DFT results

| Compound | Symmetry | experiment | Theory | Cell volume per atom [A^3/atom] |
|---|---|---|---|---|
| Ca2CO4 | Pnma | volume 9.22 Å³/atom (diffraction) | r²SCAN | 10.4 |
| Ni13Pd2Al4Si | P4/m | - | r²SCAN | 11.3 |
| Ti7C6N | R-3 | - | r²SCAN | 10.0 |
| Ti3N4 (titanium nitride) | C2/m | - | r²SCAN | 10.6 |